DFT results

12R-BaFeO$_3$ (R$\bar{3}$m) was studied in r2SCAN+U, where its magnetic moment equals 0.5 Bohr magnetons per atom. In the lab, BaFeO3 (cubic perovskite, Pm-3m) shows a saturation moment per atom of 0.7 μB (powder, in a saturating field, magnetisation). Within PBE, half-Heusler ZrPdSn is found to have a calculated VBM–CBM gap of 0.5 eV. Within r²SCAN, Li$_2$BeTeBr$_2$ (R3m) is found to have a formation energy per atom of -1.3 eV atom⁻¹. Within r²SCAN, SrPt$_2$Al$_2$ (P4/nmm) is found to have a V/N of 20 Å3/atom. Within r2SCAN+rVV10, Rb3VCl5 (Cmcm) is found to have a magnetic moment of 0.0 Bohr magnetons per atom. Within r2SCAN+rVV10, Ba$_2$Bi (I4/mmm) is found to have a V/N of 44 Å3/atom. Within PBE, Fe2TaSi (Fm-3m) is found to have a formation energy per atom of -0.4 eV atom⁻¹. K$_3$OsN$_3$ (Cmcm) was studied in r2SCAN+rVV10, where its V/N equals 21 Å3/atom. CsTaN$_2$ (I$\bar{4}$2d) was studied in PBE, where its formation energy per atom equals -0.9 eV atom⁻¹. NaAuF$_6$ (R$\bar{3}$) was studied in r²SCAN, where its V/N equals 14 Å3/atom. Within PBE, cesium tetrachlorogallate (CsGaCl$_4$) (P$\bar{4}$2$_1$c) is found to have a magnetic moment of 0.0 Bohr magnetons per atom. Cs$_2$NaGaH$_6$ (Fm$\bar{3}$m) was studied in G0W0 from r2SCAN, before the exciton, where its calculated G0W0 band gap without excitonic effects equals 3.14 eV. Within r2SCAN+rVV10, BiAlSe$_3$ (Ama2) is found to have a formation energy per atom of -0.7 eV atom⁻¹. TiMnSb (P6$_3$mc) was studied in a learned potential, on a structure that the potential relaxed and DFT didn't, where its V$_{MLIP}$ (MLIP-relaxed geometry, not DFT-relaxed) equals 18.18 Å3/atom, its formation energy from a machine-learning potential on its own relaxed structure without DFT relaxation equals -0.206 eV atom⁻¹ and its ΔE$_{MLIP}$ vs. competing phases (MLIP-relaxed, not DFT-relaxed) equals 169 meV atom⁻¹. LaScSi (I4/mmm) was studied in r²SCAN, where its V/N equals 26 Å3/atom. Within r2SCAN+D4, Bi$_2$Ge$_2$Po$_2$Te$_3$ (P3m1) is found to have a calculated smallest direct bandgap minus fundamental bandgap of an isolated layer of 0.07 eV, an ionisation energy of a free-standing layer of 4.90 eV, a work function difference ΔΦ between the two faces of a free-standing layer of 0.43 eV, a calculated bandgap difference ΔE$_g$ (isolated layer minus bulk crystal) of 0.34 eV and an areal magnetization of an isolated monolayer of 0 μB per nm².